First-principles data

We ran r²SCAN+D3(BJ) on Ga4BP5 in R3m and found that its volume per atom is 18.3 Å^3/atom.
When C2 N2 Ru1 W3 in P3m1 is calculated with PET-OMat-S (machine-learned potential), the volume per atom is 10.5 Å^3/atom.
When Hg5 S3 Se3 Zn1 in P3m1 is calculated with N12, the volume per atom is 26.5 Å^3/atom.
We ran PBEsol on Al3 Au2 Hf3 Ir1 in P6̄2m (pressurized to 12 GPa) and found that its volume per atom is 16.4 Å^3/atom.
When CaMgTl2Al in I-4m2 is calculated with MACE-MPA-0 (machine-learned potential), the volume per atom is 26.8 Å^3/atom.
We ran MACE-MPA-0+D3(BJ) (machine-learned potential) on Sb₂Te₃ (diantimony tritelluride) in P2₁/m (remark: doubtful: it relaxed to a cell whose proportions differ from the given one's by over 8%) and found that its volume per atom is 33.2 Å^3/atom. In experiments on Sb2Te3 (R-3m), the volume is 31.24 Å³/atom (diffraction).
When Ba2 Hf1 O1 S3 in Immm (biaxial ε_∥ = +1%, (001) plane) is calculated with r²SCAN, the volume per atom is 24.5 Å^3/atom.
When N4 W1 Zr4 in I4/m is calculated with PET-OMAD-S (machine-learned potential), the volume per atom is 12.4 Å^3/atom.
When Cs1 Mg1 P1 in P4/nmm is calculated with mBEEF, the volume per atom is 30.1 Å^3/atom.
We ran r²SCAN on A15 Zr₃Au in Pm3̄n (biaxial ε_∥ = -1.5%, (111) plane) and found that its volume per atom is 20.6 Å^3/atom. Measurements on unstrained Zr3Au (Pm-3n) find a volume of 20.64 Å³/atom (diffraction).
When perovskite KZnF3 in Pm-3m (+2.4% biaxial strain in the (110) plane) is calculated with WC, the volume per atom is 13.7 Å^3/atom. Measurements on unstrained KZnF3 (Pm-3m) find a volume of 13.29 Å³/atom (diffraction).
When Hf1 S1 Te1 in R3̄m (pressurized to 8 GPa) is calculated with r²SCAN+rVV10, the volume per atom is 22.9 Å^3/atom.
We ran PET-OMat-S (machine-learned potential) on Cs₂UO₄ (caesium uranate) in Cmmm (+3% [100] uniaxial strain) and found that its volume per atom is 27.9 Å^3/atom.
When HgAl2Po4 in I-4 is calculated with PET-MAD-S 1.6+D3(BJ) (machine-learned potential), the volume per atom is 34.8 Å^3/atom.
When Hf2 S4 Sn1 Te2 in P3m1 is calculated with rev-vdW-DF2, the volume per atom is 25.3 Å^3/atom.
When TiRu4Ge3 in Pmmm is calculated with PBEsol, the volume per atom is 13.6 Å^3/atom.
When As4 Ge1 S7 in P3̄m1 is calculated with r²SCAN+rVV10, the volume per atom is 20.1 Å^3/atom.
When AgAlS₂ (silver thioaluminate) in P3m1 (+0.5% [112̄0] uniaxial strain) is calculated with WC, the volume per atom is 18.2 Å^3/atom. Experiment gives unstrained AgAlS2 (P3m1) a volume of 18.14 Å³/atom (diffraction).
We ran PBEsol on Hf6PtSn in P3 and found that its volume per atom is 19.9 Å^3/atom.
We ran PET-MAD-S 1.6 (machine-learned potential) on Ba2 Pb1 Te3 in P3̄m1 and found that its volume per atom is 40.5 Å^3/atom.
When C1 Ge3 Sn1 in Imm2 is calculated with PBEsol, the volume per atom is 18.4 Å^3/atom.
When Ge1 Ir1 in F4̄3m is calculated with MACE-MPA-0 (machine-learned potential), the volume per atom is 20.9 Å^3/atom. In experiments on Ge1 Ir1 (Pnma), the volume is 15.37 Å³/atom (diffraction).
We ran HSE06 on Ni1 Pd2 Sc4 Zn1 in R3̄m and found that its volume per atom is 17.7 Å^3/atom.
When As1 S1 Sb1 Te2 in Cm is calculated with vdW-DF-C09, the volume per atom is 27.2 Å^3/atom.